Calculated properties

1. AlB3N3As [P3m1]: PBE+D3(BJ) volume 9 Å³/atom
2. CaMnO3 [I4/mcm]: PET-OMat-S (machine-learned potential) volume 11 Å³/atom
3. orthorhombic ordered Sn₀.₅Si₀.₅O₂ [#51], at 6 GPa: rigid-ion Morse (force field) volume 21 Å³/atom
4. hexagonal ReSSe [#187]: PBE+D3(BJ) volume 18 Å³/atom
5. demicheleite-(Br) (BiSBr) [#62], -1% biaxial strain in the (010) plane: PBE+D3(BJ) volume 26 Å³/atom [measured: unstrained BiSBr (Pnma): volume = 26.00 Å³/atom (diffraction)]
6. YAlO3 [R32]: PBEsol volume 11 Å³/atom [measured: YAlO3 (P63/mmc): volume = 12.34 Å³/atom (diffraction)]
7. trigonal Hf₂NbN₃ [#164], +3% uniaxial strain along [0001]: PBE volume 11 Å³/atom
8. rhombohedral Al₇As₂Sb₅ [#160]: PET-MAD-S 1.6 (machine-learned potential) volume 28 Å³/atom
9. rhombohedral Li₂TiWO₆ [#146], -2.4% uniaxial strain along [0001]: MACE-MPA-0 (machine-learned potential) volume 10 Å³/atom
10. CdHg4ZnTe6 [Cm]: Stillinger-Weber (force field) volume 33 Å³/atom
11. monoclinic Ag₂CuAl [#15]: PBEsol volume 15 Å³/atom
12. monoclinic W₃MoTeSe₇ [#6]: MACE-MPA-0+D3(BJ) (machine-learned potential) volume 21 Å³/atom